compound; symmetry; system; functional; remark; result; measured
Mo4SeS5Te2; -; atomically thin sheet; DFT (LDA); doubtful; valence band maximum below the vacuum level 5.59 eV; -
hexagonal CrP(11-20); P6_3/mmc; 6.0 Å film; DFT-PBE; doubtful; calculated energy gap 0.00 eV; -
AlB2-type TaB2; P6/mmm; -; DFT-PBEsol; -; mean atomic volume 9.0 Å³/atom; volume 8.98 Å³/atom (diffraction)
orthorhombic PtSi; Pnma; -; DFT (LDA); doubtful: it includes the strain energy of another functional's geometry; formation energy from the elements -0.73 eV/atom; formation enthalpy -120 kJ/mol, or -0.62 eV/atom (298.15 K)
TiMoWNiGe8; Pm; -; PET-OMat-S (machine-learned potential); -; formation energy from the elements -0.09 eV/atom; -
marcasite-type RuSb2; -; under -2.4% of biaxial strain in the (001) plane; B3LYP; -; "calculated widest DOS gap near the Fermi level EF 0.832 eV; calculated highest occupied to lowest unoccupied eigenvalue gap 0.832 eV"; unstrained RuSb2 (Pnnm): band gap 0.3 eV (powder, 300 K, thermal activation of conductivity)
cubic Au; Fm-3m; neutral carbon at an interstitial site, 27-atom cell; DFT-PBEsol; doubtful; DOS near EF (about ±0.4 eV) 0.333 states/eV per atom; -
M'-YTaO4; P2/c; substitutional tungsten impurity at the tantalum site, 1 in 4; DFT-PBEsol; doubtful; substitution energy 3.60 eV; -
CuPt-ordered InGaSb2; R3m; (11-20) surface, 8.9 Å film; DFT (LDA); -; "average nearest-neighbor distance ⟨dNN⟩ 2.664 Å; slab thickness between the outermost nuclei 7.573 Å; minimum atomic pair distance r_min 2.613 Å"; -
tetragonal CsCdIBr2; P4/mmm; -; DFT-PBEsol; -; ω_max(Γ) of the simulation cell 161.2 cm⁻¹; -
monoclinic SnGeS2(010); Cm; 7.7 Å film; WC; doubtful: it includes the strain energy of another functional's geometry; surface energy γ 0.26 J/m²; -
monoclinic Hf2ZrSe6; C2/m; atomically thin sheet, 2 layers; HSE06@PBE; -; valence band maximum below the vacuum level 5.87 eV; -
hexagonal Hf5Ga3; P6_3/mcm; substitutional germanium impurity at the gallium site, 16.7% Ge; DFT-PBEsol; -; DOS near EF (about ±0.4 eV) 0.634 states/eV per atom; -
hexagonal NbPBr; P-6m2; neutral niobium vacancy (next to 6 P), under -0.75% of biaxial strain in the (0001) plane, 24-atom cell, from the pure elements; DFT (LDA); doubtful: it includes the strain energy of another functional's geometry; formation energy 2.52 eV; -
Sn2Si3C2Ge3; R3m; (11-20) surface, 3.7 Å film; DFT (LDA); -; electron affinity χ 4.56 eV; -
ZrSn3Se8; P-3m1; sheet, 1 layer; r²SCAN+D3(BJ); -; cleavage energy Ecl 0.31 J/m²; -
orthorhombic NbWTi2O8; Cmmm; neutral oxygen vacancy (next to 1 Nb and 2 Ti), 24-atom cell; DFT-PBEsol; -; "average outward relaxation of the first-neighbor shell around the defect 0.318 Å; largest host-atom relaxation distance 0.358 Å"; -
tetragonal NaLiCl2; P4/mmm; -; PET-OMat-S (machine-learned potential); -; mean atomic volume 20.4 Å³/atom; -
TaW2; Fmmm; neutral W-on-Ta antisite, under -1.2% of biaxial strain in the (001) plane ({110} on the underlying cubic axes), 36-atom cell, Ta-rich; DFT-r2SCAN; doubtful: it includes the strain energy of another functional's geometry; formation energy -0.03 eV; -
beta-MoSi2; P6222; -; DFT-PBEsol; -; formation energy from the elements -0.57 eV/atom; MoSi2 (I4/mmm): formation enthalpy -31.48 kcal/mol (298 K)
willemite-II Si3N4; -; neutral nitrogen vacancy, 28-atom cell, N-rich; PET-OMat-S (machine-learned potential); -; formation energy 4.53 eV; -
fcc In(001); -; 7.2 Å film; DFT-PBE; -; surface energy γ 0.31 J/m²; In (I4/mmm): mean surface energy 0.674 J/m² (high temperature, near melting point)
Al2Cu; -; film with its surfaces parallel to the (110) planes, about 8 Å thick, with Ru for the outermost Al; DFT-PBE; -; "average nearest-neighbor distance ⟨dNN⟩ 2.438 Å; thickness t measured between outermost atomic centres 6.823 Å; distance from a substituted site to the nearest host atom in the film 2.538 Å"; -
PbSnSTe; R3m; -; PET-OMAD-S (machine-learned potential); without LO-TO splitting; highest-frequency Γ mode without LO–TO splitting 166 cm⁻¹; -
monoclinic Co2GeSi(001); P2_1; 17.8 Å film; DFT-PBEsol; -; calculated energy gap 0.00 eV; -
trigonal InGa2SbBi2; P3m1; substitutional lead impurity at the gallium site (next to 4 Bi), 1 in 8; WC; -; DOS near EF (about ±0.4 eV) 0.162 states/eV per atom; -
Ge2Sb2Te5; Cm; (010) surface, 6.1 Å film; MACE-MPA-0 (machine-learned potential); -; surface energy γ 0.08 J/m²; -
monoclinic LaY3O6(010); Cm; 3.7 Å film; DFT-PBE; -; electron affinity χ 1.83 eV; -
Hf3TaW2N6; P-6; -; DFT-PBE; -; formation energy from the elements -1.05 eV/atom; -
B1 HfN; -; substitutional niobium impurity at the hafnium site, 1 in 27; DFT-r2SCAN; doubtful; substitution energy 1.32 eV; -
CdCl2-type NiI2; -; atomically thin sheet, 3 layers; rev-vdW-DF2; not the ground state; work function 5.27 eV; -
TiO2(B); C2/m; -; DFT-HSE06; -; calculated energy gap 4.22 eV; band gap 3.0 eV (TiO2 (B), n-type)